Simulation summary

Compound  Space group  Theory  Volume [Å³ per atom]  expt.
NbW3S5Te3  Cm  PBE+D3(BJ)  20  -
CuCo  P4/mmm, #123  MACE-MPA-0 (machine-learned potential)  11  -
Ga2NAs  P3m1, #156  PET-OMat-S (machine-learned potential)  17  -
Nb2Y3La3O14  Pm, #6  PBEsol  14  -
Cr2Ti3N5  C2/m, #12  PET-OMat-S (machine-learned potential)  9  -
Si3CSn2  Imm2  PBE  21  -
WNbTaP3  Amm2, #38  r²SCAN  15  -
orthorhombic nickel germanide  Pnma, #62  PBE  14  volume 13.40 Å³/atom (diffraction)
SnPb4SeTe3S  Imm2, #44  PBE  32  -
TaNbC2  C2/m  PET-MAD-S 1.6 (machine-learned potential)  11  -
ordered Hf0.75Ti0.25O2  I-42m, #121  PBEsol  11  -
lithium tantalate  Cmcm, #63  MACE-MPA-0 (machine-learned potential)  15  LiTaO3 (R3c): volume 10.57 Å³/atom (293 K, diffraction)
InY2  P6_3/mmc, #194  MACE-MPA-0 (machine-learned potential)  28  volume 28.26 Å³/atom (diffraction)
InGa2Al3P5N  Cm  PBEsol  19  -
VZrSe4  Pc, #7  PBEsol  21  -
ordered AlP0.5As0.5  Pm, #6  PET-OMAD-S (machine-learned potential)  22  -
RbKSn2O3  R-3m  PBE  23  -
Cu2Co  P-3m1, #164  MEAM (force field)  12  -
ordered Ba0.75Sr0.25Cl2  Pm-3m, #221  PBEsol  30  -
Ag8Sr3BaAs8  I4/mmm, #139  PET-OMAD-S (machine-learned potential)  22  -
Zn4NiCu3  I4/mmm, #139  LDA  12  -
ordered Sn0.5Si0.5O2  Pmn2_1, #31  PBE  10  -
PbSiSn2  Cm, #8  PET-OMat-S (machine-learned potential)  34  -
diamond cubic silicon  -  r²SCAN  20  volume 20.02 Å³/atom (diffraction)